Computed values

[PET-MAD-S 1.6 (machine-learned potential)] tetragonal Ba2Ga3Al4Ge [P-4m2]: frequency of the lowest Γ-point optical mode (negative values denote imaginary frequencies) = 67.37 cm^-1
[r²SCAN] ScInPo2 [P-3m1]: mass density = 7.108 g/cm^3, mean NN distance = 3.152 Å, unit-cell parameter a = 4.331 Å, cell length c = 8.307 Å, mean distance between the polonium site and the 3 closest atoms = 3.042 Å
[r²SCAN] BaNb2O6 [Pmma], -1.2% biaxial strain in the (001) plane: V/N = 13.9 A^3/atom; vs expt.: unstrained BaNb2O6 (P21/c): volume 13.86 Å³/atom (diffraction)
[GGA-PBEsol] rhombohedral Au2Al2C3 [R3m], 1.5 GPa (remark: doubtful: the average over energy may be far from the value at the Fermi level itself, and can even change the other way): electronic density of states near the Fermi level (within about 0.2 eV) = 0.412 states/eV per atom
[PET-OMat-S (machine-learned potential)] Ti3GaC [Pm-3m]: ΔHf = -0.65 eV/atom
[MACE-MPA-0 (machine-learned potential)] tetragonal FeRh4ZnIn2 [P4/mmm]: bulk elastic modulus = 163 GPa
[HSE] monoclinic Y2Ag2Cd3 [C2/m]: electronic density of states near the Fermi level (within about 0.2 eV) = 0.544 states/eV per atom
[HSE] cubic NaAg3HfTe4 [P-43m]: unit-cell parameter a = 6.678 Å, mass density = 5.772 g/cm^3, mean NN distance = 2.800 Å, shortest Te–X distance (X in the first shell) = 2.724 Å, maximum distance from Te to its first-shell neighbors = 3.060 Å
[rev-vdW-DF2] Hf4TaS9Te [P3m1]: computed band-gap energy = 0.00 eV
[GGA-PBEsol] tetragonal FeRhPt [P4/nmm]: net spin moment = 0.97 μB/atom
[SevenNet-l3i5 (machine-learned potential)] monoclinic Mo6C5 [C2/m]: frequency of the lowest Γ-point optical mode (negative values denote imaginary frequencies) = 75.01 cm^-1
[LDA] trigonal Nb3TeBr7 [P3m1] (remark: doubtful: it includes the strain energy of another functional's geometry): ΔHf = -1.23 eV/atom